First-principles data

When Sr2AuAsO6 (space group C2/m) is calculated with r2SCAN, the ρ is 6.810 g/cc, the average distance from each atom to its closest neighbor is 1.990 angstrom, the unit cell dimension a is 10.61 angstrom, the cell length b is 5.293 angstrom, the unit-cell parameter c is 5.061 angstrom and the ∠(a, c) of the conventional cell is 111.3 degrees.
When La3SeO3 (space group R-3) (lattice fixed to that of La3SO3) is calculated with HSE06, the calculated smallest direct gap is 1.016 eV.
When Sc5Sb4Se (space group I4/m) ([100] axis strained uniaxially by +1.5%) is calculated with PET-OMAD-S (machine-learned potential), the E_strain is 1.859 meV per atom and the uniaxial stress (+ tensile, − compressive) is 1.692 GPa.
When SnB2O3F2 (space group P31m) is calculated with LDA, the electron effective mass m* is 1.08 m_e.
When VTaMo2Se8 (space group Pmm2) is calculated with HSE06+D3(BJ) (remark: doubtful), the V/N is 19.2 Å^3/atom.
When U4B3C5 (space group Pmm2) is calculated with SG4, the mean density of states in a window of roughly ±0.4 eV centred on EF is 1.141 states/eV per atom.
We ran N12 on MgNbOsAl (space group F-43m) (remark: doubtful) and found that its total (electronic + ionic) dielectric constant is 58.6.
When AgScBaSe3 (space group P21/m) (biaxially strained by -0.8% in the (001) plane) is calculated with PBEsol, the V/N is 24.7 Å^3/atom.
When IrTiSi (space group Pnma) is calculated with r2SCAN, the reflectance R at λ = 589 nm is 51.01 %, the index of refraction at 589 nm is 3.651, the imaginary refractive index (589 nm) is 2.860, the index of refraction at 193 nm is 1.899 and the imaginary refractive index (193 nm) is 2.188.
We ran WC on Ni3Ru (space group Pm-3m) and found that its ΔEf is 0.15 eV/atom.
When Cd5CaAs4 (space group P-3m1) (lattice fixed to that of CaMg5As4) is calculated with BLYP, the mean density of states in a window of roughly ±0.2 eV centred on EF is 0.162 states/eV per atom.
We ran SevenNet-l3i5 (machine-learned potential) on NaKRbSb (space group P63mc) and found that its lowest ω_opt(Γ) (< 0 if imaginary) is 34.16 cm-1.
When SnGeBi4Te8 (space group C2/m) is calculated with HSE06, the calculated band-gap energy is 0.89 eV.
When USbS (space group P4/nmm) is calculated with PBEsol, the single-crystal elastic constant C13 is 26.80 GPa, the single-crystal elastic constant C33 is 181.8 GPa, the single-crystal elastic constant C44 is 51.37 GPa, the largest atomic spin magnetic moment is 2.075 μ_B and the ν_VRH is 0.277.
We ran PET-OMat-S (machine-learned potential) on MoCr8 (space group I4/mmm) and found that its ΔEf is 0.04 eV/atom.
We ran r²SCAN+D3(BJ) on Sn3CdO4 (space group I4mm) and found that its electron effective mass m* is 0.69 m_e.
We ran WC on InAl3N4 (space group Pm-3m) and found that its calculated band-gap energy is 1.81 eV.
When SbTe (space group P-3m1) is calculated with rev-vdW-DF2, the unit cell dimension a is 4.334 angstrom, the unit-cell parameter c is 23.91 angstrom, the ρ is 6.388 g/cc and the average distance from each atom to its closest neighbor is 3.044 angstrom. Experimentally, SbTe (P-3m1) has a = 4.26, c = 23.9 Å (BiSe type).
We ran HSE06 on CrSi2 (space group Fddd) ([010]–[100] shear strain: +2.25%) and found that its calculated smallest direct gap is 1.075 eV, its median optical excitation energy is 4.165 eV, its E_strain is 3.496 meV per atom and its tangential stress is 4.381 GPa. As measured, unstrained CrSi2 (P6222) has a smallest direct gap of 0.67 eV (optical absorption).
We ran LDA on GaNiMn (space group P63/mmc) and found that its V/N is 11.6 Å^3/atom.
When Ni6CoSb (space group P4/mmm) is calculated with PBEsol, the mean density of states in a window of roughly ±0.2 eV centred on EF is 1.282 states/eV per atom, the degree of spin polarisation around EF is -71.15 % and the largest atomic spin magnetic moment is 1.828 μ_B.
When CuRh8 (space group I4/mmm) is calculated with LDA, the mean density of states in a window of roughly ±0.2 eV centred on EF is 1.697 states/eV per atom.
We ran PET-OMat-S (machine-learned potential) on M-type TaLuO4 (biaxially strained by +0.5% in the (001) plane) and found that its V/N is 12.0 Å^3/atom. Experiment gives unstrained TaLuO4 (P2/c) a volume of 11.92 Å³/atom (diffraction).
We ran mTASK on Mg2SnSe4 (space group Fd-3m) and found that its electron effective mass m* is 0.09 m_e.